Q: What does r2SCAN give for NiFe6P4 in P-6m2?
A: The mean Bader basin volume (Fe) is 9.8 Å³, the mean Bader basin volume (Ni) is 10.8 Å³ and the mean Bader basin volume (P) is 13.9 Å³.

Q: What does r2SCAN give for Zn4Ir4Sr3 in I-43m?
A: The mean Bader basin volume (Sr) is 19.8 Å³, the mean Bader basin volume (Ir) is 24.8 Å³ and the mean Bader basin volume (Zn) is 18.8 Å³.

Q: What does r2SCAN give for Zr4C2BiP in P-6m2?
A: The states at the Fermi level per eV per atom of its element (Zr 4d) is 0.62, the states at the Fermi level per eV per atom of its element (C 2p) is 0.10, the states at the Fermi level per eV per atom of its element (Bi 6s) is 0.055, the states at the Fermi level per eV per atom of its element (Bi 6p) is 0.61 and the states at the Fermi level per eV per atom of its element (P 3p) is 0.14.

Task: estimate the r2SCAN+U result for TaMnBa2O6 in C2/c.
Answer: mean Bader basin volume (Ba) 21.0 Å³, mean Bader basin volume (Mn) 8.0 Å³, mean Bader basin volume (Ta) 8.9 Å³ and mean Bader basin volume (O) 12.6 Å³

Q: What does r2SCAN give for PbTiO4 in I41md?
A: The electrons per atom (filled shells, O 2p) is 4.9 and the band centre from the valence band top (filled shells, O 2p) is -2.28 eV.

Q: What does r2SCAN give for gamma-Na2B4O7 in P-1?
A: The mean Bader charge (Na) is 0.90 e, the mean Bader charge (B) is 2.43 e and the mean Bader charge (O) is -1.65 e.

Q: What does r2SCAN give for RuMgO4 in P2/c?
A: The volume is 10.7 Å³/atom.

Task: estimate the r2SCAN+rVV10 result for YSr2CsBr8 in P2/m.
Answer: electron density of states mass 14 m_e, effective density of conduction states at 300 K 1.3e+21 per cm³, distance to the next conduction band 0.00 eV, hole mass 1.8 m_e, hole density of states mass 3.6 m_e and effective density of valence states at 300 K 1.7e+20 per cm³

Task: estimate the HSE06 result for CrCl3 in C2/m.
Answer: calculated band gap 3.86 eV
In the lab, it shows an optical gap of 3.1 eV (monoclinic layered, optical transmission).

Task: estimate the r2SCAN+U+rVV10 result for Ti2ICl5 in Amm2.
Answer: field gradient Vzz (Ti) -9.43 ×10²¹ V/m², field gradient's asymmetry (Ti) 0.12, quadrupole coupling size (Ti) 56.3 MHz, highest NQR line (Ti) 12.1 MHz, field gradient Vzz (I) -25.2 ×10²¹ V/m² and field gradient's asymmetry (I) 0.78

Task: estimate the r2SCAN result for Au4LaBa3 in P4/mmm.
Answer: nearest neighbours (Au–Au) 3.18 Å, nearest neighbours (La–Au) 3.20 Å and nearest neighbours (Ba–Au) 3.42 Å

Q: What does r2SCAN+rVV10 give for Ga2La2IBr in P3m1?
A: The calculated band gap is 0.00 eV.

Task: estimate the r2SCAN result for Ni12MnCr3 in P4/mmm.
Answer: states at the Fermi level per eV per atom of its element (Cr 3d) 1.33, states at the Fermi level per eV per atom of its element (Mn 3d) 0.20 and states at the Fermi level per eV per atom of its element (Ni 3d) 0.96

Task: estimate the r2SCAN+rVV10 result for Cd2SrSb2 in P-3m1.
Answer: field gradient Vzz (Sb) -2.16 ×10²¹ V/m², field gradient's asymmetry (Sb) 0.00, quadrupole coupling size (Sb) 28.3 MHz and highest NQR line (Sb) 8.50 MHz

Task: estimate the r2SCAN shifted to the HSE06 gap with spin–orbit coupling result for Cs5AtBr4 in Immm.
Answer: onset of direct absorption at 1 per μm 4.10 eV, calculated onset above band gap 0.26 eV, onset of direct absorption at 10 per μm 5.16 eV, direct absorption at 589 nm 0.00 per μm and efficiency of an ideal solar cell 0.5 μm thick by direct absorption 0.1 %

Task: estimate the r2SCAN+U result for TaCeSr2O6 in P21/c.
Answer: volume 14.9 Å³/atom